{"compound": "2H-SiC", "space_group": "P63mc", "experiment": "SiC (cubic, F-43m): smallest direct gap 6.0 eV (300 K)", "method": "GW (G0W0@PBE)", "calculated minimum vertical band gap [eV]": 4.954}
{"compound": "In2AlN3", "space_group": "Cmc2_1", "system": "+2.25% (100) biaxial strain", "method": "HSE06@PBE", "calculated minimum vertical band gap [eV]": 1.422}
{"compound": "GaAl2Sb3", "space_group": "P3m1", "system": "+2.4% (10-10) biaxial strain", "method": "GW (G0W0@PBE)", "calculated minimum vertical band gap [eV]": 0.755}
{"compound": "lanthanum dititanate", "space_group": "Cmc2_1", "experiment": "La2Ti2O7 (P21): optical gap 4.0 eV", "method": "DFT-PBE", "calculated minimum vertical band gap [eV]": 2.982}
{"compound": "Y2HfTiO7", "space_group": "Cm", "system": "-1% biaxial strain in the (010) plane", "method": "DFT-PBE", "calculated minimum vertical band gap [eV]": 4.336}
{"compound": "HfSSe", "space_group": "P2_1/m", "system": "ε_[001] = +0.8%, uniaxial", "method": "DFT-HSE06", "calculated minimum vertical band gap [eV]": 1.462}
{"compound": "ordered Si0.125Ge0.875", "space_group": "P-43m", "method": "DFT-HSE06", "remark": "doubtful: the step to a band edge, which was taken from another method's bands, may not hold here", "calculated minimum vertical band gap [eV]": 0.985}
{"compound": "delafossite CuRhO2", "method": "DFT-r2SCAN", "calculated minimum vertical band gap [eV]": 1.487}
{"compound": "InScO3", "space_group": "R32", "system": "on the lattice of InGaO3", "method": "DFT-PBEsol", "calculated minimum vertical band gap [eV]": 3.434}
{"compound": "Ca4AsBiO", "space_group": "I4mm", "method": "HSE06@PBE", "calculated minimum vertical band gap [eV]": 2.135}
{"compound": "Pb3SnTi2O9", "space_group": "P4mm", "method": "DFT-PBE", "calculated minimum vertical band gap [eV]": 2.391}
{"compound": "In2Ga3P2As3", "space_group": "Imm2", "system": "-4.5% uniaxial strain along [001]", "method": "DFT (LDA)", "calculated minimum vertical band gap [eV]": 0.231}
{"compound": "Mg2ZnO3", "space_group": "Immm", "method": "DFT-PBE", "calculated minimum vertical band gap [eV]": 3.343}
{"compound": "CsAu3O2", "space_group": "P-3m1", "method": "DFT-r2SCAN", "calculated minimum vertical band gap [eV]": 2.271}
{"compound": "cassiterite (tin(IV) oxide)", "experiment": "band gap 3.8 eV (rutile, powder, UV-vis-NIR diffuse reflectance)", "method": "HSE06@PBE", "calculated minimum vertical band gap [eV]": 2.698}
{"compound": "ordered Cd0.5Hg0.5S", "space_group": "P-4m2", "method": "r2SCANh", "calculated minimum vertical band gap [eV]": 1.233}
{"compound": "wurtzite LiF", "space_group": "P63mc", "system": "+2% biaxial strain in the (0001) plane", "experiment": "unstrained LiF (NaCl structure, Fm-3m): band gap 13.6 eV", "method": "PBE0@PBE", "calculated minimum vertical band gap [eV]": 10.51}
{"compound": "ordered Sn0.5Ge0.5SSe", "system": "2D form", "method": "HSEsol", "calculated minimum vertical band gap [eV]": 1.014}
{"compound": "B4PAs2Sb", "space_group": "R3m", "method": "DFT-r2SCAN", "calculated minimum vertical band gap [eV]": 1.603}
{"compound": "ZnCd2WN4", "space_group": "Pc", "method": "PBE0@PBE", "calculated minimum vertical band gap [eV]": 3.401}
{"compound": "ditantalum pentoxide", "space_group": "Cmmm", "experiment": "Ta2O5 (Amm2): band gap 4.0 eV (powder, diffuse reflectance)", "method": "DFT-PBE", "calculated minimum vertical band gap [eV]": 2.831}
{"compound": "Be2YN2Cl", "space_group": "P-6m2", "system": "(0001) plane strained biaxially by +1.6%, remaining dimensions unchanged", "method": "DFT-PBEsol", "calculated minimum vertical band gap [eV]": 1.767}
{"compound": "In2ScAlN4", "space_group": "Pm", "method": "DFT (LDA)", "calculated minimum vertical band gap [eV]": 1.240}
{"compound": "Cs6OBr4", "space_group": "R-3c", "method": "HSE06+D3(BJ)", "calculated minimum vertical band gap [eV]": 2.898}